Computed values

formula	symmetry	case	experimental value	theory	remark	calculated bandgap energy [eV]
Mg2OS	#59	ε_biax = +1.6% in the (001) plane	-	DD-PBE0	-	4.75
ordered Hg0.5Zn0.5Se	#8	-	-	r2SCAN+SOC	-	0.30
AlVNb6	#65	-	-	HSE06 hybrid DFT	-	0.00
SiSe2	#154	-	SiSe2 (phase not stated): band gap 2.4 eV	TASK	-	2.65
ordered Si0.5Ge0.5	#156	-	Si0.5Ge0.5 (alloy, amorphous): optical gap 1.45 eV (film, hydrogenated a-Si,Ge:H, about 50 at.% Ge, glow discharge, Tauc plot)	HSE06 hybrid DFT	-	0.94
Pd3Al	P4/mbm	-	-	HSE06 hybrid DFT	-	0.00
Cu4SrAs2	#166	-	-	DFT-LDA	-	0.00
Cd3In2GaP3Se3	Cm	-0.8% biaxial strain in the (010) plane	-	DD-r2SCANH	-	1.65
CrSi2-type NbGe2	-	-	band gap 0 eV (a metal, no gap)	r2SCAN meta-GGA	-	0.00
Al2NP	#26	-	-	r2SCAN+D3(BJ)	-	1.01
GaV4GeC2	#187	-	-	HSE12	-	0.00
Sn3PtS6Se2	P3m1	+2.4% uniaxial strain along [11-20], other dimensions held	-	HSE12	-	1.03
ordered Mg0.25Zn0.75ZrRh	#107	under uniaxial strain of -1.6% in the [001] direction	-	r2SCAN+rVV10	-	0.00
MoHfS3Te	#156	at p = 4 GPa	-	r2SCAN+rVV10	-	0.00
GaAuCa4	#123	lattice parameters set to Sr4AuGa values	-	r2SCAN+SOC	-	0.00
NiRuLa	#74	-	-	LDA (VWN)	-	0.00
Cs2KAgF6	Fm-3m	-	-	SCAN	doubtful: a missing or small moment may come from starting with too little spin, or none	0.00
VLu2AsO8	#119	-	-	PBE0	-	5.83
ordered LiIn0.5Ga0.5Se2	#82	at p = 3 GPa	-	PBEsol+D3(BJ)	-	2.09
GaPSe4	P-42c	at 1 GPa	-	HLE17	-	1.79
Ac4SeS3Br4	#121	-	-	HSE06 hybrid DFT	-	3.85
ordered Ga0.5Al0.5P0.75Sb0.25	#160	shear strain of +4.5% between the [0001] and [1-100] directions	-	SCAN	-	0.32
ordered TiI0.5Cl0.5Br2	#6	lattice parameters set to Zr2IClBr4 values	-	HSE06+D3(BJ)	-	1.73
Fe6Mo2CrSi3	#71	-	-	r2SCAN meta-GGA	doubtful: it relaxed to a cell whose proportions differ from the given one's by over 8%	0.00
Al7PAs4Sb2	#160	lattice parameters set to Ga7PAs4Sb2 values	-	AM05	-	0.55
BiLaO2Se	#11	under uniaxial strain of -3% in the [001] direction	-	DFT-LDA	-	2.19
Sr2SiO4	#139	-	-	DFT-LDA	-	4.16
rhombohedral TiBaO3	#160	under uniaxial strain of -1.6% in the [1-100] direction	unstrained TiBaO3 (P4mm): band gap 3.1 eV (single crystal)	ωB97X	-	8.65
Cu3LiSSe	#156	-	-	HSE06 hybrid DFT	-	1.76
Mg2CdS2O	#8	-	-	DSH	-	2.46
ZnO	R3m	-	ZnO (phase not stated): band gap 3.4 eV (bulk, experimental value)	AM05	-	0.76
WHfB2	#38	-	-	rev-vdW-DF2	-	0.00